| crystal | space group | case | expt. | functional | result |
|---|---|---|---|---|---|
| ZnO | - | (10-10) biaxial strain, ε = -2.4% | unstrained ZnO (P63mc): band gap 3.35 eV (300 K) | HSE06 | calculated smallest direct gap 2.518 eV; energy relative to the unstrained cell 8.432 meV/atom; mean in-plane stress, positive in tension -4.682 GPa |
| Ga2AlN3 | P3m1 | +3% uniaxial strain along [0001] | Ga2AlN3 (alloy, P63mc): band gap 4.09 eV (film, photoluminescence peak) | rVV10 | calculated smallest direct gap 1.766 eV |
| Cd2Zn3Se4Te | R3m | same cell size and shape as Mg2Zn3Se4Te | - | r2SCANh | calculated smallest direct gap 0.921 eV |
| ScNaTe2 | P-3m1 | - | - | HSE06 | calculated smallest direct gap 2.127 eV |
| TaNO | I41md | (001) biaxial strain, ε = -0.75% | unstrained TaNO (C2/m): smallest direct gap 2.59 eV (powder, optical) | TASK | calculated smallest direct gap 2.861 eV |
| K2SrSnTe4 | I-42m | +1.5% uniaxial strain parallel to [100] | - | EV93 | calculated smallest direct gap 1.367 eV |
| TeAsCl | P63mc | +2.4% uniaxial strain parallel to [1-100] | - | r2SCAN+rVV10 | calculated smallest direct gap 1.287 eV |
| K2NaInBr4 | P2/m | - | - | LDA | calculated smallest direct gap 2.904 eV |